β-Si3N4: calculated and measured properties

Lattice thermal conductivity at 300 K. Calculations give 152.6 W/(m K) with Boltzmann equation in PBEsol, 150.7 W/(m K) with PET-OMat-S (machine-learned potential), 164.8 W/(m K) with PET-MAD-S 1.6 (machine-learned potential), 155.8 W/(m K) with PBEsol, 194.2 W/(m K) with Boltzmann equation in r2SCAN, 197.3 W/(m K) with r2SCAN, 200.3 W/(m K) with Boltzmann equation in the hybrid HSE06, by the Boltzmann equation in HSE06 and 200.3 W/(m K) with Boltzmann equation in the hybrid HSE06. Experiment gives 29 W/(m K) (thermal conductivity, ceramic, hot-pressed sintered body).

Density. Calculations give 3.2 g/cm³ with r2SCAN, 3.21 g/cm³ with HSE06, 3.21 g/cm³ with r2SCAN+rVV10, 3.177 g/cm³ with PBEsol, 3.222 g/cm³ with LDA and 3.13 g/cm³ with PBE. In the lab it is 3.2 g/cm³ (β, whisker).

Highest zone-center phonon (calculated without LO-TO splitting). Calculations give 1150 cm⁻¹ with non-SCC DFTB (tight binding), 1040 cm⁻¹ with WC, 1040 cm⁻¹ with PBEsol, 1077 cm⁻¹ with HSE06, 1034 cm⁻¹ with vdW-DF-cx, 976.3 cm⁻¹ with MACE-MPA-0 (machine-learned potential), 1044 cm⁻¹ with PET-MAD-S 1.6 (machine-learned potential), 1027 cm⁻¹ with PET-OMAD-S (machine-learned potential), 1054 cm⁻¹ with LDA, 1069 cm⁻¹ with r2SCAN, 939 cm⁻¹ with CHGNet 0.3.0 (machine-learned potential), 1005 cm⁻¹ with MACE-MPA-0+D3(BJ) (machine-learned potential), 1028 cm⁻¹ with PBE and 1017 cm⁻¹ with SevenNet-l3i5 (machine-learned potential). Measurements give 1047 cm⁻¹ (Raman).

C13. Calculations give 106.3 GPa with PET-OMat-S (machine-learned potential), 188.5 GPa with non-SCC DFTB (tight binding), 116.7 GPa with PET-OMAD-S (machine-learned potential), 109.4 GPa with PET-MAD-S 1.6 (machine-learned potential), 112.9 GPa with PET-OMat-S+D3(BJ) (machine-learned potential), 113 GPa with r2SCAN, 105.1 GPa with PBE, 113.5 GPa with PBEsol and 107.6 GPa with CHGNet 0.3.0 (machine-learned potential). Experiment gives 120 GPa (β, single crystal, single-crystal grains in sintered ceramic).

Poisson's ratio. Calculations give 0.279 with PET-MAD-S 1.6 (machine-learned potential), 0.281 with PBE, 0.348 with non-SCC DFTB (tight binding), 0.302 with PET-OMAD-S (machine-learned potential), 0.291 with PBEsol, 0.282 with PET-OMat-S (machine-learned potential), 0.28 with r2SCAN and 0.292 with CHGNet 0.3.0 (machine-learned potential). Experiment gives 0.27 (ceramic, 298 K, hot-pressed with Y2O3 sintering aid), 0.28 (ceramic, hot-pressed, 97% Si3N4 with additives) and 0.26 (ceramic, hot-pressed, 0% open porosity).

C44. Calculations give 106.4 GPa with PET-MAD-S 1.6 (machine-learned potential), 82.88 GPa with CHGNet 0.3.0 (machine-learned potential), 87.17 GPa with non-SCC DFTB (tight binding), 95.12 GPa with PET-OMat-S (machine-learned potential), 83.7 GPa with PET-OMAD-S (machine-learned potential), 96.68 GPa with PBEsol, 99.67 GPa with PBE, 94.53 GPa with PET-OMat-S+D3(BJ) (machine-learned potential) and 109 GPa with r2SCAN. Experiment gives 108 GPa (single crystal, Brillouin scattering), 124 GPa (β) and 117 GPa (β, ceramic, single-crystal constants from X-ray elastic constants via Kröner model, gas-pressure sintered, X-ray diffraction sin²ψ).